{"compound": "AgMn2InTe4", "space_group": "I-42m, no. 121", "system": "-1.5% biaxial strain in the (001) plane", "method": "r2SCAN", "atomic volume [Å3/atom]": 32.3}
{"compound": "rhombohedral LaFeO3", "space_group": "R-3c", "system": "-1.2% biaxial strain in the (0001) plane", "method": "PBEsol+SOC", "magnetic moment per atom [μB/atom]": 0.68, "measured": "unstrained LaFeO3 (orthorhombic perovskite, Pnma): saturation moment per atom = 0.0088 μB (single crystal, in a saturating field, weak ferromagnetic moment of canted antiferromagnet)"}
{"compound": "Hf3ScTi4P4", "space_group": "I4mm, no. 107", "method": "r²SCAN+SOC", "atomic volume [Å3/atom]": 16.1}
{"compound": "Ca3Hf2ZrN6", "space_group": "C2/m, no. 12", "method": "HSE06", "calculated band-gap energy [eV]": 1.43}
{"compound": "CuInSSe", "space_group": "I2_12_12_1, no. 24", "method": "HSE06", "calculated lowest direct bandgap [eV]": 1.065, "measured": "CuInSSe (alloy, I-42d): band gap = 1.2 eV"}
{"compound": "Ba2TaMnO6", "space_group": "Fm-3m, no. 225", "method": "r2SCAN", "remark": "not the ground state", "atomic volume [Å3/atom]": 13.3}
{"compound": "Cu3AgIn", "space_group": "Cm", "system": "at 5 GPa", "method": "r2SCAN", "atomic volume [Å3/atom]": 14.0}
{"compound": "RbKPtF6", "space_group": "P312, no. 149", "method": "r2SCAN", "atomic volume [Å3/atom]": 20.3}
{"compound": "Mg2SiO4", "space_group": "Fd-3m", "system": "-1.2% biaxial strain in the (001) plane", "method": "optPBE-vdW", "energy difference ΔE with respect to the unstrained lattice [meV/atom]": 3.381, "mean in-plane normal stress in the tension-positive convention [GPa]": -4.486}
{"compound": "Al2SeS", "space_group": "Pmn2_1, no. 31", "method": "PBEsol", "polycrystalline shear wave velocity [km/s]": 2.247, "Debye temperature derived from elastic moduli [K]": 258.0}
{"compound": "Hf2SnSSe5", "space_group": "P3m1, no. 156", "system": "+0.8% uniaxial strain along [11-20]", "method": "PET-OMAD-S+D3(BJ) (machine-learned potential)", "atomic volume [Å3/atom]": 22.8}
{"compound": "MgSnF6", "space_group": "Fm-3m, no. 225", "system": "at 4 GPa", "method": "r2SCAN", "remark": "without LO-TO splitting", "ω_max(Γ) [cm^-1]": 702}
{"compound": "Cu2ZnIn2Se4S", "space_group": "Cm", "method": "SCAN+rVV10", "remark": "doubtful: the gap is so narrow that the bands may be crossed or inverted", "calculated band-gap energy [eV]": 0.13}
{"compound": "RbAgSeTe2", "space_group": "C2/c, no. 15", "method": "r²SCAN+D4+SOC", "remark": "doubtful: it includes the strain energy of another functional's geometry", "enthalpy of formation [eV atom⁻¹]": -0.43}
{"compound": "spinel CdAl2O4", "space_group": "Fd-3m", "method": "G0W0+BSE", "589 nm refractive index with excitonic contributions included": 1.877}
{"compound": "YScF6", "space_group": "Fm-3m, no. 225", "method": "HSE06", "calculated band-gap energy [eV]": 9.32}